Simulation summary

* Sc₀.₇₅Y₀.₂₅B₁₂ (#225), chemically disordered alloy: r²SCAN volume 7.9 Å³ per atom
* Pb₂MgI₆ (#12): r²SCAN+rVV10 volume 40.1 Å³ per atom
* Ti₂AlC (#166): r²SCAN volume 13.9 Å³ per atom
* Ba₄Y₂Cu₅FeO₁₄ (#65): r²SCAN volume 13.3 Å³ per atom
* Ag2Ti2P2S11 (Pnma): r²SCAN+rVV10 volume 20.6 Å³ per atom [measured: volume = 20.68 Å³/atom (293 K, diffraction)]
* Cu₂Hg₀.₇₅Mn₀.₂₅GeS₄ (#31), chemically disordered alloy: r²SCAN volume 19.7 Å³ per atom
* BaV₁₃O₁₈ (#1): r²SCAN+U volume 10.8 Å³ per atom [measured: BaV13O18 (R-3): volume = 10.09 Å³/atom (diffraction)]
* CaMoₓFe₁₋ₓO₃ (x = 0.75) (#62), chemically disordered alloy: r²SCAN+U (remark: One of its two starts of the spins gave no result, and may have been far lower, so its energies are only upper limits) volume 11.8 Å³ per atom
* Ba₅In₄Te₄S₇ (#44): r²SCAN+rVV10 volume 31.6 Å³ per atom [measured: volume = 31.43 Å³/atom (293 K, diffraction)]
* Bi₂Fe₁.₅Al₂.₅O₉ (#55), chemically disordered alloy: r²SCAN+U volume 12.6 Å³ per atom
* (BaₓSr₁₋ₓ)₂CuO₃ (x = 0.65) (#71), chemically disordered alloy: r²SCAN volume 16.1 Å³ per atom
* Ni₁.₅Fe₁.₅Ge (#221), chemically disordered alloy: r²SCAN volume 11.7 Å³ per atom
* MgNi₂O₄ (#88): r²SCAN+U volume 9.9 Å³ per atom
* Pd(AsF₆)₂ (#2): r²SCAN+rVV10 volume 12.2 Å³ per atom
* Nb3VS6 (P6322): r²SCAN volume 17.8 Å³ per atom
* PbₓSr₁₋ₓTe (x = 0.743) (#225), chemically disordered alloy: r²SCAN+rVV10 volume 35.0 Å³ per atom
* rock-salt yttrium nitride: r²SCAN volume 14.7 Å³ per atom [measured: volume = 14.65 Å³/atom (diffraction)]
* Y5Ge0.75Sn2.25 (P63/mcm), random alloy: r²SCAN volume 27.8 Å³ per atom
* Li₂SnGeCl₆ (#146): r²SCAN+rVV10 volume 24.3 Å³ per atom
* HfTe₂S₆ (#12): r²SCAN+rVV10 volume 24.3 Å³ per atom
* Mg0.375Zn0.625Se (P63mc), random alloy: r²SCAN+rVV10 volume 23.8 Å³ per atom
* NiₓMn₁₋ₓMoO₄ (x = 0.25) (#13), chemically disordered alloy: r²SCAN+U volume 11.2 Å³ per atom
* Ba₂Y₀.₇₅Tm₀.₂₅RuO₆ (#225), chemically disordered alloy: r²SCAN volume 14.5 Å³ per atom
* Ag₂Cu(NO₃)₄ (#2): r²SCAN volume 12.6 Å³ per atom
* NbNiTe₂ (#14): r²SCAN+rVV10 volume 22.8 Å³ per atom
* In₆.₂₅Ga₀.₇₅Te₁₀ (#155), chemically disordered alloy: r²SCAN+rVV10 volume 35.8 Å³ per atom
* Ti₃C₂N (#71): r²SCAN volume 9.9 Å³ per atom
* α-antimony telluride: r²SCAN+rVV10 volume 32.8 Å³ per atom [measured: volume = 31.97 Å³/atom (302 K, diffraction)]
* orthorhombic La₂TiO₅: r²SCAN volume 15.5 Å³ per atom [measured: volume = 15.32 Å³/atom (diffraction)]
* K₃Dy₂YTe₆ (#12): r²SCAN+rVV10 volume 34.8 Å³ per atom
* (VₓFe₁₋ₓ)₂O₃ (x = 0.625) (#167), chemically disordered alloy: r²SCAN+U volume 10.2 Å³ per atom
* ScTeSe (#63): r²SCAN+rVV10 volume 26.5 Å³ per atom